TaNbP2 (No. 44) (+0.5% biaxial strain in the (010) plane) was studied in DFT-LDA, where its energy relative to the unstrained cell equals 0.746 meV/atom and its mean in-plane stress, positive in tension equals 1.761 GPa.
Within GFN1-xTB (tight binding), δ′-Ti2N (I41/amd) (-3% biaxial strain in the (001) plane) is found to have an energy relative to the unstrained cell of 16.66 meV/atom and a mean in-plane stress, positive in tension of -8.094 GPa.
Ba3Mn2O8 (No. 166) was studied in DFT (PBEsol), where its mean electron mass equals 1.64 m_e.
Sr2HfZrO6 (No. 225) was studied in r²SCAN+rVV10, where its energy of formation equals -3.64 eV/atom.
A two-dimensional (2D) nanosheet of Sn2BiPCl2 was studied in DFT (PBEsol), where its computed smallest direct gap equals 0.378 eV.
Experiment gives V2O5 (Pmmn) a smallest direct gap of 2.3 eV (powder, diffuse reflectance). Within LDA+U, V2O5 (C2/m) is found to have a computed smallest direct gap of 1.537 eV.
Experiment gives unstrained TiN (Fm-3m) a volume of 9.49 Å³/atom (diffraction). Within GFN1-xTB (tight binding), rock-salt TiN (No. 225) (+1.5% biaxial strain in the (001) plane) is found to have a volume of 9.3 Å³/atom.
GeScSb3S7 (P3m1) (-2% uniaxial strain along [0001]) was studied in r²SCAN+rVV10, where its energy relative to the unstrained cell equals 1.250 meV/atom and its uniaxial stress, positive in tension equals -0.907 GPa.
Within HSE06 hybrid DFT, YIr (No. 221) (on the lattice of LuIr) is found to have a computed band gap of 0.00 eV.
Within DFT (PBE), ScYSi2O7 (No. 5) is found to have a mean electron mass of 2.06 m_e.
HfZrTiS6 (No. 156) was studied in MACE-MPA-0 (machine-learned potential), where its volume equals 17.6 Å³/atom.
Sr2EuIn7 (No. 63) was studied in PBE+U, where its largest spin moment on one atom equals 6.760 μB.
MnSe (P63/mmc) (at 8 GPa) was studied in DFT (PBEsol) (remark: not the ground state), where its net moment equals 1.53 μB/atom.
Within DFT (PBE), SnCd3Se2Te2 (No. 99) (+1.6% uniaxial strain along [110]) is found to have a computed band gap of 0.00 eV.
RuCoRh (P3m1) was studied in DFT (PBEsol), where its volume equals 12.5 Å³/atom.
RuFe2Pd (No. 123) was studied in SCAN (remark: not the ground state; doubtful: it includes the strain energy of another functional's geometry), where its energy of formation equals 0.01 eV/atom.